Calculated properties

When LiLaOS in P4/nmm is calculated with r2SCAN shifted to the HSE06 gap, the zero-frequency electronic refractive index is 2.16, the ε<sub>∞</sub> is 4.67, the index of refraction n for 589 nm light is 2.23, the long-wavelength refractive-index anisotropy is 0.048, the birefringence Δn at 589 nm is 0.052 and the ν<sub>d</sub> is 23.
When Na<sub>2</sub>MnIr<sub>2</sub>S<sub>6</sub> in C2/m is calculated with r2SCAN shifted to the HSE06 gap, the zero-frequency electronic refractive index is 3.28, the ε<sub>∞</sub> is 10.7, the index of refraction n for 589 nm light is 3.47, the long-wavelength refractive-index anisotropy is 0.892, the birefringence Δn at 589 nm is 1.236 and the photon energy at which the direct absorption coefficient reaches 1 μm⁻¹ is 1.05 eV.
When vacancy-ordered double perovskite Cs<sub>2</sub>ZrCl<sub>6</sub> is calculated with r2SCAN+rVV10 shifted to the HSE06 gap, the zero-frequency electronic refractive index is 1.78, the ε<sub>∞</sub> is 3.18, the index of refraction n for 589 nm light is 1.82, the ν<sub>d</sub> is 30, the photon energy at which the direct absorption coefficient reaches 1 μm⁻¹ is 5.09 eV and the theoretical absorption threshold measured from the band-gap energy is 0.14 eV.
We ran r2SCAN+rVV10 shifted to the HSE06 gap on FrK<sub>2</sub>Cu<sub>3</sub>As<sub>2</sub> in R-3m and found that its zero-frequency electronic refractive index is 2.66, its ε<sub>∞</sub> is 7.05, its index of refraction n for 589 nm light is 3.25, its long-wavelength refractive-index anisotropy is 0.121, its birefringence Δn at 589 nm is 0.463 and its photon energy at which the direct absorption coefficient reaches 1 μm⁻¹ is 1.93 eV.
When Mg<sub>2</sub>MnNpO<sub>8</sub> in Cmmm is calculated with r2SCAN shifted to the HSE06 gap, the zero-frequency electronic refractive index is 3.29, the ε<sub>∞</sub> is 10.8, the index of refraction n for 589 nm light is 2.75, the long-wavelength refractive-index anisotropy is 1.508, the birefringence Δn at 589 nm is 1.151 and the photon energy at which the direct absorption coefficient reaches 1 μm⁻¹ is 0.54 eV.
We ran r2SCAN+rVV10 shifted to the HSE06 gap on Fr2K3H5 in C2/m and found that its zero-frequency electronic refractive index is 1.69, its ε<sub>∞</sub> is 2.87, its index of refraction n for 589 nm light is 1.75, its long-wavelength refractive-index anisotropy is 0.012, its birefringence Δn at 589 nm is 0.014 and its ν<sub>d</sub> is 16.
We ran r2SCAN+rVV10 shifted to the HSE06 gap on SnS in P-1 and found that its zero-frequency electronic refractive index is 3.51, its ε<sub>∞</sub> is 12.3, its index of refraction n for 589 nm light is 4.68, its long-wavelength refractive-index anisotropy is 0.338, its birefringence Δn at 589 nm is 0.676 and its photon energy at which the direct absorption coefficient reaches 1 μm⁻¹ is 1.63 eV. Measurements on SnS (Pnma) find an electronic permittivity of 14 (single crystal, along c, 300 K, oscillator fit to polarised far-infrared reflectivity). Measurements on SnS (orthorhombic) find a refractive index of 3.6 (single crystal, infrared, extrapolated to zero wavelength, excluding lattice and free-carrier parts, infrared reflection).
When Mg<sub>3</sub>FeCr<sub>8</sub>O<sub>16</sub> in P1 is calculated with r2SCAN+U shifted to the HSE06 gap, the zero-frequency electronic refractive index is 2.07, the ε<sub>∞</sub> is 4.29, the index of refraction n for 589 nm light is 2.13, the long-wavelength refractive-index anisotropy is 0.014, the birefringence Δn at 589 nm is 0.021 and the ν<sub>d</sub> is 23.